ZnSiN$_2$ (zinc silicon nitride) in No. 160
functional: GGA-PBEsol
hole effective mass m$_h$* harmonically averaged over directions: 0.561 mₑ
G$_{Hill}$: 93.26 GPa
VRH-averaged elastic modulus E: 239.6 GPa
C$_{11}$: 336.3 GPa
C$_{12}$: 121.8 GPa

3R-molybdenum(IV) sulfide in No. 160
functional: DFT-LDA
volume: 17 Å³/atom
expt.: volume = 17.68 Å³/atom (diffraction)

TiSi$_2$TaC$_4$ in No. 156
functional: RPBE
remark: doubtful: the average over energy may be far from the value at the Fermi level itself, and can even change the other way
D(E) averaged from about 0.4 eV below to about 0.4 eV above E$_F$: 0.226 states/eV per atom

NiPtIr$_2$Si$_4$ in No. 6, Ga incorporated on the Si sublattice (site 4 of 4), 6.25% Ga-doped
functional: GGA-PBE
D(E) averaged from about 0.4 eV below to about 0.4 eV above E$_F$: 0.260 states/eV per atom

TiHf$_2$S$_6$ in No. 12, 2D sheet, 1 monolayer
functional: HSE06 hybrid DFT
calculated lowest direct band-gap energy E$_{dir}$: 1.472 eV

Na3MnCAsO7 in P21/m
functional: GGA-PBEsol
calculated energy band gap: 1.0 eV

VTiC$_2$ in No. 166
functional: GGA-PBE
unit cell dimension a: 2.993 Å
cell parameter along the c axis: 14.71 Å
crystallographic density D$_x$: 5.360 g cm⁻³
average nearest-neighbor distance ⟨d$_{NN}$⟩: 2.106 Å
shortest interatomic distance: 2.093 Å

Y$_2$C$_2$IBr in No. 8, 2D sheet, 1 monolayer
functional: PBE+D3(BJ)
E$_f$: -1.1 eV per atom

gray arsenic, neutral H interstitial, 32-atom host supercell, chemical potentials taken from the elemental phases
functional: AM05
remark: doubtful: it includes the strain energy of another functional's geometry
E$_{form}$: 0.9 eV

K$_3$P (tripotassium phosphide) in No. 194, (0001) face, 20.3 Å slab
functional: GGA-PBE
surface energy γ: 0.2 J/m2

BN (boron nitride) in No. 42, 2D sheet, 2 layers thick
functional: rev-vdW-DF2
cleavage energy E$_{cl}$: 0.4 J/m2

ScHoSb$_2$ in No. 166, (11-20) face, 4.2 Å slab
functional: GGA-PBEsol
D(E) averaged from about 0.2 eV below to about 0.2 eV above E$_F$: 1.214 states/eV per atom
spin polarisation in the vicinity of the Fermi level: -54.84 %
largest on-site spin moment: 3.527 μ_B

LaTe$_3$ (lanthanum tritelluride) in No. 63, 2D sheet, 1 monolayer
functional: PBE+D3(BJ)
workfunction: 5.0 eV
expt.: LaTe3 (Cmcm): work function = 4.7 eV (film, 20 nm, (010) face, Kelvin probe force microscopy immediately after exfoliation)

CuGaTe$_2$ (copper gallium ditelluride) in No. 166
functional: PET-OMat-S (machine-learned potential)
volume: 23 Å³/atom

AgLaO$_2$ in No. 194
functional: GGA-PBE
unit cell dimension a: 3.841 Å
cell parameter along the c axis: 12.36 Å
crystallographic density D$_x$: 5.864 g cm⁻³
average nearest-neighbor distance ⟨d$_{NN}$⟩: 2.152 Å
shortest interatomic distance: 2.053 Å

NiCoGe$_2$ in No. 31
functional: GGA-PBE
volume: 13 Å³/atom

CdPbSSe in No. 160, (11-20) face, 6.2 Å slab
functional: GGA-PBE
calculated energy band gap: 2.0 eV

ZnHgSeTe in No. 156, (11-20) face, 12.9 Å slab
functional: SCAN
valence band maximum below the vacuum level: 5.5 eV

PtCu in No. 123, (110) face, 7.8 Å slab
functional: DFT-LDA
remark: doubtful
D(E) averaged from about 0.2 eV below to about 0.2 eV above E$_F$: 0.870 states/eV per atom

maslovite (BiPtTe), (001) face, 10.2 Å slab
functional: GGA-PBE
average nearest-neighbor distance ⟨d$_{NN}$⟩: 2.734 Å
film thickness measured between the outermost atomic centers: 8.444 Å
shortest interatomic distance: 2.688 Å

ZrVF6 in I4/mmm
functional: r2SCAN meta-GGA
largest on-site spin moment: 2.216 μ_B

SrCaTi2O6 in I-42m, (100) surface, 5.5 Å film
functional: r2SCAN meta-GGA
surface energy γ: 1.0 J/m2

Al$_4$ZrBaGe$_4$ in No. 10
functional: GGA-PBE
unit cell dimension a: 7.016 Å
lattice parameter b: 4.251 Å
cell parameter along the c axis: 7.386 Å
crystallographic density D$_x$: 4.726 g cm⁻³
average nearest-neighbor distance ⟨d$_{NN}$⟩: 2.631 Å
interaxial angle β in the conventional cell: 90.59 deg

vulcanite copper(II) telluride in No. 59
functional: r²SCAN+D3(BJ)
D(E) averaged from about 0.2 eV below to about 0.2 eV above E$_F$: 0.376 states/eV per atom
mean Fermi velocity ⟨v$_F$⟩: 6.907 10⁵ m/s

Sn$_2$SeTe in No. 166
functional: r2SCAN meta-GGA
volume: 30 Å³/atom

AlSb (aluminium antimonide) in No. 216
functional: GGA-PBE
electron effective mass m*: 0.33 mₑ
expt.: electron mass = 0.39 m_e (zincblende)

FeGeNi$_4$O$_8$ in No. 216
functional: GGA-PBEsol
remark: not the ground state
D(E) averaged from about 0.4 eV below to about 0.4 eV above E$_F$: 0.580 states/eV per atom
spin polarisation in the vicinity of the Fermi level: 11.52 %
largest on-site spin moment: 3.739 μ_B

VMnAlB2 in Amm2, (010) surface, 8.7 Å film
functional: GGA-PBEsol
remark: doubtful
workfunction: 4.4 eV

AlN (aluminium nitride) in No. 225, (001) face, 4.0 Å slab
functional: rSCAN
remark: doubtful: it includes the strain energy of another functional's geometry
surface energy γ: 1.5 J/m2

Hf$_2$GeSi$_3$ in No. 5, (100) face, 6.6 Å slab
functional: GGA-PBEsol
workfunction: 4.1 eV

PbSnMg$_4$O$_8$ in No. 216
functional: DFT-LDA
volume: 11 Å³/atom

Mo$_3$CP$_2$ in No. 155
functional: r²SCAN+SOC
D(E) averaged from about 0.4 eV below to about 0.4 eV above E$_F$: 0.412 states/eV per atom